Simulation summary

BaSnHfZrO6 (Fmm2) by revPBE -> mean electron mass 0.82 m_e
SnPtSe4 (C2/c), two-dimensional structure, layer number N = 1 by optB88-vdW -> cleavage energy 0.4 J/m2
alpha-GeSe (Pnma) by LDA -> calculated band gap 0.6 eV; vs expt.: band gap 1.08 eV (indirect)
Cs2Zn2B2AsP3O16 (P1) by PBE (remark: doubtful: it includes the strain energy of another functional's geometry) -> energy of mixing from CsZnBP2O8 and CsZnBAs2O8 in the P-1 structure 1.804 meV/atom
Cd2HgSeTe2 (P3m1), neutral Cd_Hg center, 24-atom host supercell, chemical potentials taken from the elemental phases by r2SCAN (remark: doubtful: it includes the strain energy of another functional's geometry) -> defect formation energy -0.8 eV
BaPbV2Se6 (P-6m2) by PBE -> density 6.216 g/cm³, mean distance to the nearest neighbour 2.699 Å, lattice constant a 6.941 Å, lattice constant c 5.892 Å, mean distance from Ba to its 12 nearest neighbours 3.515 Å, mean distance from Pb to its 12 nearest neighbours 3.505 Å
ordered Mg0.75Zn0.25O (Pm-3m), neutral V_Mg center, 32-atom host supercell, chemical potentials taken from the elemental phases by r2SCAN -> defect formation energy 8.1 eV
Hf3C2N (Immm) by PBEsol -> energy of formation -1.4 eV/atom
InGaN2 (P3m1), neutral N vacancy (next to 1 Ga and 3 In), 36-atom cell, from the pure elements by PBE -> defect formation energy 1.3 eV
GeSi3C3Sn(11-20) surface (R3m), 8.4 Å thick film by r2SCAN -> ionization energy 4.6 eV
HfSSe (P2/m), sheet, 1 layer by PBEsol -> ionization energy 5.7 eV
chalcopyrite MgSiN2(110) surface, 8.2 Å thick film by PW91 -> ionization energy 5.3 eV
Li2HfN2(10-11) surface (P-3m1), 7.5 Å thick film by PW91 -> electron affinity 2.1 eV
Sb2Se3, two-dimensional structure by PW91 -> electron affinity 4.4 eV
Co23B6 (Fm-3m) by MACE-MPA-0 (machine-learned potential) -> energy of formation -0.1 eV/atom
Pd (Fm-3m), (111) surface, 9.1 Å film by PBEsol -> density of states within about 0.2 eV of the Fermi level 2.353 states/eV per atom
Sn2Si3C4Ge (Cm), neutral Kr interstitial, 30-atom cell by r2SCAN -> largest shift of a host atom 1.548 Å
Cu2TlSe2 (I4/mmm), (101) surface, 3.7 Å film by r2SCAN -> work function 5.2 eV
RuCuAl4 (I422), neutral Ru_Cu center, cell size N_atoms = 24 by r2SCAN -> density of states within about 0.4 eV of the Fermi level 0.457 states/eV per atom
ZnTe (P6422), (11-20) surface, 7.8 Å film by HSE06 -> electron affinity 3.4 eV; vs expt.: ZnTe (cubic, F-43m): electron affinity 3.53 eV (298 K)
CuGaTe2 (R-3m), Pb substituting for Cu, 1 in 7 by PBE -> density of states within about 0.4 eV of the Fermi level 0.520 states/eV per atom
HfZr2TiO8 (I-42m) by PBE -> lattice constant a 5.062 Å, lattice constant c 10.51 Å
Y2PCl3 (P4/mmm), neutral V_Y center, cell size N_atoms = 24 by PBEsol (remark: doubtful) -> density of states within about 0.4 eV of the Fermi level 0.443 states/eV per atom
ordered In0.5Ga0.5Te (P-6m2), neutral V_Ga center, 32-atom host supercell, chemical potentials taken from the elemental phases by PBE+D3(BJ) (remark: doubtful) -> defect formation energy 1.9 eV
Ag9InSnSb (P4mm), neutral V_Ag center (next to 8 Ag, 2 In and 2 Sn), cell size N_atoms = 24 by LDA -> density of states within about 0.4 eV of the Fermi level 0.336 states/eV per atom
NdGaO3 (R-3c) by PBE -> calculated band gap 0.0 eV; vs expt.: NdGaO3 (Pnma): band gap 3.8 eV (single crystal)
cubic SnO2 (Pa-3) by r²SCAN+rVV10 -> volume 11 Å³/atom; vs expt.: SnO2 (P42/mnm): volume 11.92 Å³/atom (diffraction)
ilmenite-type MgGeO3 (R-3), (11-20) surface, 5.0 Å film by PBEsol -> calculated smallest direct gap 2.773 eV; vs expt.: bulk MgGeO3 (Pbca): optical gap 5.68 eV (polycrystal, 295 K, diffuse reflectance)
HfNbC2 (Pmmm), Ti_Hf center, +0.8% biaxial strain in the (100) plane (cubic {110}), 1 in 8 substituted by r2SCAN -> density of states within about 0.4 eV of the Fermi level 0.268 states/eV per atom
ordered Sn0.0625Ge0.9375 (P3m1), Sb_Ge center (site 5 of 15), 1/45 substitution by PBE (remark: doubtful: it includes the strain energy of another functional's geometry) -> substitution energy 0.6 eV
ScBiSb2Se2Te4, two-dimensional structure by MACE-MPA-0 (machine-learned potential) -> energy of mixing from BiSbSeTe2 and ScSbSeTe2 as such sheets 9.058 meV/atom
SnC (P3m1), N_C center (site 1 of 3), 8.33% N-doped by LDA -> density of states within about 0.4 eV of the Fermi level 0.122 states/eV per atom